Simulation summary

Q: What does MN15-L give for alpha-ThSi2-type LaGe2 (I41/amd)?
A: The N(E) within ~0.2 eV of EF is 0.370 states/eV per atom.

Q: What does optB88-vdW give for ReVS3Te (P3m1)?
A: The N(E) within ~0.2 eV of EF is 0.683 states/eV per atom, the spin polarization P close to the Fermi level is -32.81 % and the highest spin magnetic moment among all atomic sites is 0.653 Bohr magnetons.

Q: What does HSE give for Sc4PAsBi2 (P2/m) (at 1.5 GPa)?
A: The N(E) within ~0.2 eV of EF is 0.153 states/eV per atom.

Q: What does LDA give for intermetallic ScRh2Pt (P4/mmm, #123)?
A: The N(E) within ~0.2 eV of EF is 0.808 states/eV per atom and the mean magnitude of the group velocity on the Fermi surface is 4.587 10⁵ m/s.

Task: estimate the HSE result for α-Ti (+1.2% biaxial strain parallel to (10-10)).
Answer: N(E) within ~0.2 eV of EF 0.582 states/eV per atom, mean magnitude of the group velocity on the Fermi surface 4.080 10⁵ m/s, E(ε) − E(0) 3.539 meV/atom and average of the two in-plane principal stresses (tension taken as positive) 2.781 GPa

Q: What does HSE give for intermetallic Ir2CdGa (P4/mmm, #123)?
A: The N(E) within ~0.2 eV of EF is 0.214 states/eV per atom, the mean magnitude of the group velocity on the Fermi surface is 10.06 10⁵ m/s, the Hill-averaged shear modulus GH is 90.94 GPa, the Young's modulus (Voigt–Reuss–Hill average) is 237.7 GPa, the C11 is 321.5 GPa and the C12 is 151.2 GPa.

Q: What does PBEsol+U give for cesium rubidium copper oxide (CsRb3Cu2O4) (Amm2, #38)?
A: The N(E) within ~0.2 eV of EF is 0.734 states/eV per atom, the spin polarization P close to the Fermi level is -99.98 % and the highest spin magnetic moment among all atomic sites is 0.306 Bohr magnetons.

Q: What does HSE give for yttrium iron phosphide (YFe2P2) (I4/mmm, #139) (in the YRu2P2 lattice)?
A: The N(E) within ~0.2 eV of EF is 0.244 states/eV per atom.

Task: estimate the r²SCAN result for HfTa3Rh4 (Cm).
Answer: N(E) within ~0.2 eV of EF 0.750 states/eV per atom

Task: estimate the LDA result for niobium palladium germanide (NbPdGe) (P-6m2, #187) (in the HfPdGe lattice).
Answer: N(E) within ~0.2 eV of EF 0.770 states/eV per atom and mean magnitude of the group velocity on the Fermi surface 2.757 10⁵ m/s

Q: What does HSE give for GeSi (Iba2, #45)?
A: The N(E) within ~0.2 eV of EF is 0.028 states/eV per atom.

Q: What does HSE give for intermetallic Ca2La4CoNi3 (Cm, #8) ((001)-plane biaxial strain: +2%, cell clamped out of plane)?
A: The N(E) within ~0.2 eV of EF is 0.698 states/eV per atom, the E(ε) − E(0) is 6.912 meV/atom and the average of the two in-plane principal stresses (tension taken as positive) is 1.962 GPa.

Task: estimate the GGA-PBEsol result for TiIrGa5 (P4/mmm).
Answer: N(E) within ~0.2 eV of EF 0.476 states/eV per atom, Hill-averaged shear modulus GH 42.18 GPa, Young's modulus (Voigt–Reuss–Hill average) 113.5 GPa, C11 196.1 GPa, C12 59.55 GPa and C13 101.8 GPa

Q: What does HSE give for intermetallic LuIr (P63/mmc, #194) (+1.2% uniaxial deformation along [0001])?
A: The N(E) within ~0.2 eV of EF is 0.442 states/eV per atom, the mean magnitude of the group velocity on the Fermi surface is 3.784 10⁵ m/s, the E(ε) − E(0) is 0.963 meV/atom and the σ_uniaxial (tensile > 0) is 0.806 GPa.

Task: estimate the HISS result for Ti4GaSiC2 (P-6m2).
Answer: N(E) within ~0.2 eV of EF 0.268 states/eV per atom

Task: estimate the LDA result for C54 TiGe2 (Fddd).
Answer: N(E) within ~0.2 eV of EF 0.350 states/eV per atom

Task: estimate the r²SCAN result for HfZrSe2Te2 (Pm, #6).
Answer: N(E) within ~0.2 eV of EF 0.101 states/eV per atom

Q: What does r²SCAN give for intermetallic Ba2Au2Sn (Immm, #71) (-3% biaxial strain parallel to (100))?
A: The N(E) within ~0.2 eV of EF is 0.297 states/eV per atom, the E(ε) − E(0) is 11.52 meV/atom and the average of the two in-plane principal stresses (tension taken as positive) is -2.124 GPa.

Q: What does HSE give for tantalum palladium sulfide (TaPdS2) (P-6m2, #187) (in the VPdS2 lattice)?
A: The N(E) within ~0.2 eV of EF is 0.281 states/eV per atom and the mean magnitude of the group velocity on the Fermi surface is 5.688 10⁵ m/s.

Q: What does WC give for D022-Mn3Ga?
A: The N(E) within ~0.2 eV of EF is 0.766 states/eV per atom, the mean magnitude of the group velocity on the Fermi surface is 2.894 10⁵ m/s, the spin polarization P close to the Fermi level is -55.85 % and the highest spin magnetic moment among all atomic sites is 2.990 Bohr magnetons.
In the lab, it shows an ordered moment of 2 μB (powder, for Mn, neutron diffraction).

Q: What does MS2 give for W2GeSi (Fm-3m, #225)?
A: The N(E) within ~0.2 eV of EF is 1.070 states/eV per atom and the mean magnitude of the group velocity on the Fermi surface is 4.292 10⁵ m/s.

Q: What does LDA (VWN) give for hafnium platinum germanide (HfPtGe2) (P4/nmm, #129)?
A: The N(E) within ~0.2 eV of EF is 0.524 states/eV per atom.

Q: What does optB88-vdW give for BaSrPtBr (P21/m) (on the lattice of BaSrPtI)?
A: The N(E) within ~0.2 eV of EF is 0.404 states/eV per atom.

Q: What does r²SCAN give for rock-salt TiC (Fm-3m) (+1% uniaxial strain along [111])?
A: The N(E) within ~0.2 eV of EF is 0.130 states/eV per atom, the E(ε) − E(0) is 1.324 meV/atom and the σ_uniaxial (tensile > 0) is 4.355 GPa.

Q: What does GGA-PBEsol give for Hf2CSb (R-3m, #166)?
A: The N(E) within ~0.2 eV of EF is 0.524 states/eV per atom, the mean magnitude of the group velocity on the Fermi surface is 5.481 10⁵ m/s, the Hill-averaged shear modulus GH is 49.43 GPa, the Young's modulus (Voigt–Reuss–Hill average) is 133.4 GPa, the C11 is 207.8 GPa and the C12 is 117.5 GPa.

Q: What does optB88-vdW give for SbO2At (Cmcm, #63) (+2% biaxial strain parallel to (001)) (remark: doubtful: it relaxed to a cell whose proportions differ from the given one's by over 8%)?
A: The N(E) within ~0.2 eV of EF is 0.637 states/eV per atom, the E(ε) − E(0) is 5.183 meV/atom and the average of the two in-plane principal stresses (tension taken as positive) is 1.698 GPa.

Task: estimate the rVV10 result for lanthanum iron silicide (LaFe2Si) (R-3m, #166).
Answer: N(E) within ~0.2 eV of EF 0.666 states/eV per atom, mean magnitude of the group velocity on the Fermi surface 3.104 10⁵ m/s, spin polarization P close to the Fermi level 5.97 % and highest spin magnetic moment among all atomic sites 1.436 Bohr magnetons

Task: estimate the HISS result for D022 HfAl3 (I4/mmm).
Answer: N(E) within ~0.2 eV of EF 0.243 states/eV per atom and mean magnitude of the group velocity on the Fermi surface 8.578 10⁵ m/s

Task: estimate the LDA+SOC result for BaMgAg (I4/mmm).
Answer: N(E) within ~0.2 eV of EF 0.751 states/eV per atom

Task: estimate the r²SCAN result for Mg2YCo2 (I4/mmm).
Answer: N(E) within ~0.2 eV of EF 0.830 states/eV per atom, spin polarization P close to the Fermi level -35.95 % and highest spin magnetic moment among all atomic sites 1.643 Bohr magnetons

Q: What does r²SCAN give for calcium titanium boride (CaTiB4) (P6/mmm, #191)?
A: The N(E) within ~0.2 eV of EF is 0.306 states/eV per atom, the unscreened plasma energy averaged over polarisation directions is 4.450 eV, the in-plane Drude plasma frequency is 4.838 eV, the ħω_p,c is 3.550 eV, the direction-averaged resistivity scaling figure of merit (ρ0λ) is 12.77 10⁻¹⁶ Ω m² and the in-plane ρλ product is 11.01 10⁻¹⁶ Ω m².

Q: What does SG4 give for Zn3SiAl (P63mc, #186) (remark: doubtful: the k-mesh, or the interpolation on it, may be too coarse)?
A: The N(E) within ~0.2 eV of EF is 0.256 states/eV per atom.